First-principles data

compound  symmetry  case  theory  calculated energy gap [eV]  expt.
Zn2SeS  P63mc  P3m1 order with 50% unlike pairs  HSE06@PBE  2.63  -
ZrAgZnC2  I-4m2  at 6 GPa  LDA  0.00  -
W2MoS6  -  sheet  PBE  1.87  -
rock salt thallium monobromide  Fm-3m, no. 225  -  AM05  1.95  TlBr (Pm-3m): band gap = 2.68 eV
ZnSnO2  P4mm, no. 99  -  PBE+D3(BJ)  1.51  -
FeCoNi  I4mm, no. 107  under biaxial strain of +1% in the (100) plane  LDA  0.00  -
TaNbN2  Imm2, no. 44  -  PBEsol  0.38  -
LiNa2CuSe2  P-6m2  +1% biaxial strain in the (0001) plane  LDA  0.18  -